Calculated properties

RPBE run on triclinic niobium pentabromide (#2) (remark: it relaxed far from the starting structure) finished: lattice parameter a = 7.996 angstrom, lattice constant b = 9.012 angstrom, c-axis lattice parameter = 11.107 angstrom, unit cell angle ∠(b, c) = 112.64 degrees, angle β between lattice vectors a and c = 83.37 degrees, lattice angle γ = 120.69 degrees
revTPSS run on cubic yttrium gallium garnet (#230) finished: lattice parameter a = 12.345 angstrom [experiment: a = 12.277 Å (cubic)]
LAK run on Ba6BiB3S12 (P21/c) finished: lattice parameter a = 13.139 angstrom, lattice constant b = 21.412 angstrom, c-axis lattice parameter = 8.625 angstrom, angle β between lattice vectors a and c = 102.07 degrees
LAK run on cubic HoIr (#221) finished: lattice parameter a = 3.443 angstrom [experiment: a = 3.383 Å (CsCl type)]
optB88-vdW run on SrB6 (Pm-3m) finished: lattice parameter a = 4.189 angstrom [experiment: a = 4.19 Å (cubic hexaboride)]
revTPSS run on δ-Y2S3 (P21/m) finished: lattice parameter a = 10.218 angstrom, lattice constant b = 4.022 angstrom, c-axis lattice parameter = 17.596 angstrom, angle β between lattice vectors a and c = 98.70 degrees
AM05 run on triclinic Pb₂V₂O₅(SeO₃)₂ (#2) finished: lattice parameter a = 6.877 angstrom, lattice constant b = 7.204 angstrom, c-axis lattice parameter = 9.910 angstrom, unit cell angle ∠(b, c) = 97.16 degrees, angle β between lattice vectors a and c = 93.33 degrees, lattice angle γ = 95.50 degrees
optB88-vdW run on BiTeI (P3m1) finished: lattice parameter a = 4.404 angstrom, c-axis lattice parameter = 6.972 angstrom [experiment: a = 4.31, c = 6.83 Å (CdI2 type (C6))]
LAK run on monoclinic Rb₃Nb₂AsSe₁₁ (#9) finished: lattice parameter a = 15.461 angstrom, lattice constant b = 13.585 angstrom, c-axis lattice parameter = 10.262 angstrom, angle β between lattice vectors a and c = 100.25 degrees
DFT-LDA run on DyAs (Fm-3m) finished: lattice parameter a = 5.674 angstrom [experiment: a = 5.789 Å (NaCl structure)]
r2SCAN meta-GGA run on cubic Laves phase cerium dialuminide finished: lattice parameter a = 7.990 angstrom [experiment: a = 8.04 Å (C15 (Cu2Mg type))]
HSEsol run on monoclinic aluminum molybdate (#14) finished: lattice parameter a = 15.417 angstrom, lattice constant b = 9.082 angstrom, c-axis lattice parameter = 15.417 angstrom, angle β between lattice vectors a and c = 108.63 degrees
r²SCAN+rVV10 run on orthorhombic bismuth thiophosphate (#73) finished: lattice parameter a = 11.058 angstrom, lattice constant b = 10.600 angstrom, c-axis lattice parameter = 19.535 angstrom [experiment: a = 10.601, b = 11.112, c = 19.661 Å (diffraction, on the paper's own axes)]
optB88-vdW run on Mn₃Al₂Si₃O₁₂ garnet finished: lattice parameter a = 11.682 angstrom [experiment: a = 11.621 Å (garnet, 298 K, X-ray diffraction)]
BEEF-vdW run on zircon-type ZrSiO₄ finished: lattice parameter a = 6.681 angstrom, c-axis lattice parameter = 6.038 angstrom [experiment: a = 6.58, c = 5.93 Å (zircon)]
rev-vdW-DF2 run on hauerite (manganese disulfide) (#205) finished: lattice parameter a = 5.502 angstrom [experiment: a = 6.101 Å (pyrite, 301 K, X-ray diffraction)]
r²SCAN+rVV10 run on monoclinic TaPt₃ (#11) finished: lattice parameter a = 4.876 angstrom, lattice constant b = 5.546 angstrom, c-axis lattice parameter = 9.293 angstrom, angle β between lattice vectors a and c = 100.60 degrees
SCAN run on rhombohedral scandium(III) chloride (#148) finished: lattice parameter a = 6.387 angstrom, c-axis lattice parameter = 18.052 angstrom [experiment: a = 6.384, c = 17.78 Å (BiI3 type)]
HSE06 hybrid DFT run on marcasite-type RuAs2 (Pnnm) finished: lattice parameter a = 5.406 angstrom, lattice constant b = 6.179 angstrom, c-axis lattice parameter = 2.967 angstrom [experiment: a = 5.428, b = 6.183, c = 2.969 Å (diffraction, on the paper's own axes)]
HSE06 hybrid DFT run on zinc gallate spinel finished: lattice parameter a = 8.336 angstrom [experiment: a = 8.37 Å (spinel)]
PBE+D3 run on rock-salt SrS (Fm-3m) finished: lattice parameter a = 5.984 angstrom [experiment: a = 6.02 Å]
B3LYP run on C15 HoRh₂ finished: lattice parameter a = 7.547 angstrom [experiment: a = 7.426 Å (C15 Cu2Mg type)]
RPBE run on TlCr5Se8 (C2/m) finished: lattice parameter a = 19.386 angstrom, lattice constant b = 3.728 angstrom, c-axis lattice parameter = 9.210 angstrom, angle β between lattice vectors a and c = 106.19 degrees [experiment: a = 18.699, b = 3.594, c = 8.942 Å (diffraction, on the paper's own axes)]
revPBE+D3 run on orthorhombic Ba₂BiInSe₅ (#36) finished: lattice parameter a = 4.304 angstrom, lattice constant b = 18.894 angstrom, c-axis lattice parameter = 13.112 angstrom [experiment: a = 4.328, b = 19.117, c = 13.181 Å (293 K, diffraction, on the paper's own axes)]
SCAN run on cubic CeIr₂ (#227) finished: lattice parameter a = 7.528 angstrom [experiment: a = 7.571 Å (C15 Cu2Mg type)]
r2SCAN meta-GGA run on CdI2-type manganese diiodide finished: lattice parameter a = 4.155 angstrom, c-axis lattice parameter = 7.135 angstrom [experiment: a = 4.168, c = 6.834 Å (hexagonal)]
B3LYP run on Heusler Ni₂MnSn (#225) finished: lattice parameter a = 6.130 angstrom [experiment: a = 6.052 Å]
SCAN run on orthorhombic CaBi₂ (#63) finished: lattice parameter a = 4.727 angstrom, lattice constant b = 17.027 angstrom, c-axis lattice parameter = 4.535 angstrom [experiment: a = 4.721, c = 4.619 Å (ZrSi2-type orthorhombic, 273 K, Cmcm setting, powder X-ray diffraction, on the paper's own axes)]
DFT (PBEsol) run on orthorhombic NaIn(TeO₃)₂ (#61) finished: lattice parameter a = 8.118 angstrom, lattice constant b = 13.622 angstrom, c-axis lattice parameter = 10.739 angstrom [experiment: a = 8.265, b = 13.568, c = 10.673 Å (298 K, diffraction, on the paper's own axes)]
MS2 run on In(OH)3 (R-3) finished: lattice parameter a = 11.368 angstrom, c-axis lattice parameter = 6.892 angstrom
LAK run on hexagonal LaCu₂ (#191) finished: lattice parameter a = 4.405 angstrom, c-axis lattice parameter = 3.941 angstrom [experiment: a = 4.346, c = 3.82 Å (300 K, powder X-ray diffraction)]
revPBE run on natisite-type Li₂TiGeO₅ finished: lattice parameter a = 6.685 angstrom, c-axis lattice parameter = 4.640 angstrom [experiment: a = 6.611, c = 4.437 Å (X-ray powder diffraction)]